Formula	Space group	System	Functional	Remark	Result	measured
IrCo2CuAl4	R-3m	-	PET-OMat-S (machine-learned potential)	-	shear modulus (Hill average) 57.38 GPa; Young's modulus (Hill average) 154.2 GPa; elastic constant C11 286.4 GPa; elastic constant C12 118.7 GPa; elastic constant C13 88.31 GPa; elastic constant C33 321.9 GPa	-
Hf$_3$ZrS$_8$	#166	ε = +3.6% along [1$\bar{1}$00], all other strain components zero	r²SCAN+D3(BJ)	-	mean electron mass 0.51 m_e	-
BaYSb	#139	-	PBEsol	-	energy of formation -0.88 eV/atom	-
Rb4MoS4	P-43m	-	AM05	-	net moment 0.22 μB/atom	-
HfPtS$_3$Te	#156	uniaxial strain ε = +4.5% along [0001]	HSE12s	doubtful: the result may have an error that comes from the set-up or the analysis	reflectance at 589 nm 43.76 %; refractive index at 589 nm 4.378; extinction coefficient at 589 nm 1.488	-
Ca$_2$BiTaO$_6$	#225	-	PBEsol	-	computed band gap 1.71 eV	-
Ni2Cu7	P-31m	-	r2SCAN	-	elastic constant C33 316.3 GPa; elastic constant C44 55.11 GPa; Poisson's ratio (Hill average) 0.335; longitudinal speed of sound in a polycrystal 5.356 km/s; transverse speed of sound in a polycrystal 2.666 km/s; elastic Debye temperature 398.6 K	-
TaNb$_4$Ru$_5$	#10	-	LDA (VWN)	-	density of states within about 0.2 eV of the Fermi level 0.687 states/eV per atom	-
Co	#225	uniaxial strain ε = -1% along [001]	PBEsol	-	volume 10.4 Å³/atom	unstrained Co (Fm-3m): volume 11.13 Å³/atom (291 K, diffraction)
Y$_3$MnAl$_3$Ga$_2$	#189	-	optPBE-vdW	-	net moment 0.29 μB/atom	-
pyrite-type ZnO$_2$	-	uniaxial strain ε = +3% along [110]	PBEsol	-	median energy of the optical transitions 9.040 eV; energy relative to the unstrained cell 4.477 meV/atom; uniaxial stress, positive in tension 5.065 GPa	-
Zr$_3$Ru$_2$Pt	#123	(001) in-plane biaxial strain of +2%	PET-OMat-S (machine-learned potential)	-	energy relative to the unstrained cell 7.357 meV/atom; mean in-plane stress, positive in tension 2.973 GPa	-
Si$_3$Se$_4$	#12	-	PET-OMAD-S (machine-learned potential)	-	energy of formation -0.15 eV/atom	-
CrPd5P	P4/mmm	-	OFR2	-	density of states within about 0.2 eV of the Fermi level 0.693 states/eV per atom; spin polarisation near the Fermi level 76.59 %; largest spin moment on one atom 3.354 μB	-
Ba$_2$CuInO$_3$S	#129	shear strain of +3% between the [110] and [001] directions	PET-OMAD-S (machine-learned potential)	-	shear stress 1.289 GPa	-
Mg2SnO3	P2/m	-	PBEsol	-	energy of formation -1.96 eV/atom	-
SrCaAg$_2$O$_4$	#12	-	PBEsol+D3(BJ)	-	hole mass (harmonic mean over directions) 0.887 m_e	-
Pb4Cd2Se3Te3	Cm	at 3 GPa	PBEsol	-	computed band gap 0.16 eV	-
orthorhombic SrCuO$_2$	-	uniaxial strain ε = -2% along [010]	PBEsol+SOC	-	density of states within about 0.2 eV of the Fermi level 0.731 states/eV per atom; largest spin moment on one atom 0.109 μB; largest orbital moment on one atom, in size 0.013 μB	-
NbWNi$_2$Rh$_2$	#44	-	HSEsol	-	density of states within about 0.2 eV of the Fermi level 0.792 states/eV per atom	-
Lu5Se4P	I4/mmm	-	SevenNet-l3i5 (machine-learned potential)	without LO-TO splitting	top optical phonon 332 cm-1	-
Ta$_5$Nb$_2$	#139	-	PET-OMAD-S (machine-learned potential)	-	energy of formation 0.00 eV/atom	-
GeSeTe	Immm	-	SOGGA	-	density of states within about 0.2 eV of the Fermi level 0.262 states/eV per atom	-
Cu$_3$Bi	#139	-	PET-OMAD-S (machine-learned potential)	-	volume 15.3 Å³/atom	-